Experiment gives In0.75Ga0.25P (P63mc) a band gap of 1.6 eV (nanostructure, 10 K, photoluminescence assigned to band-to-band emission). When In3GaP4 (P3m1) (+2% uniaxial strain along [1-100], other dimensions held) is calculated with HSE06@PBE, the theoretical energy gap is 0.97 eV.
When PbFe0.5Nb0.5O3 (perovskite, Cm) is measured, the band gap is 2.55 eV (powder, UV-Vis spectroscopy). We ran HSE06 on Pb$_2$FeNbO$_6$ (Fm$\bar{3}$m, No. 225) (alternating spin-up and spin-down (111) planes) and found that its theoretical energy gap is 3.36 eV.
We ran PBEsol on Cr2AgTe4 (Fd-3m) (-0.5% biaxial strain in the (001) plane) and found that its theoretical energy gap is 0.00 eV.
We ran HSE06@PBE on ordered Sn$_{0.5}$Ge$_{0.1}$Si$_{0.4}$ (Imm2, No. 44) (-3% (001) biaxial strain) and found that its theoretical energy gap is 0.59 eV.
We ran PBEsol on a sheet of ordered W$_{0.5}$Mo$_{0.5}$SSe (biaxial in-plane strain ε = +1.5%) and found that its theoretical energy gap is 1.32 eV.
We ran LDA on Pb$_2$HfTaO$_6$ (P4/mmm, No. 123) (+1% (001) biaxial strain) and found that its theoretical energy gap is 0.00 eV.
When WReO$_6$ (P4/mmm, No. 123) (-3.6% (001) biaxial strain) is calculated with r2SCAN, the theoretical energy gap is 0.00 eV.
Experimentally, Nb (phase not stated) has a band gap of 0 eV (a metal, no gap). When fcc Nb is calculated with optB88-vdW, the theoretical energy gap is 0.00 eV.
In the lab, unstrained NiAl (CsCl structure, Pm-3m) shows a band gap of 0 eV (metallic, no gap). We ran LDA on CsCl-type NiAl (-1.6% (111) biaxial strain) and found that its theoretical energy gap is 0.00 eV.
We ran PBEsol on Bi$_4$PO$_4$I (C2/m, No. 12) (-1% (010) biaxial strain) and found that its theoretical energy gap is 0.15 eV.
When MgHfO3 (P4mm) is calculated with GW (G0W0@PBE), the theoretical energy gap is 3.48 eV.
When HfTi2VO8 (Imm2) is calculated with HSE06, the theoretical energy gap is 2.51 eV.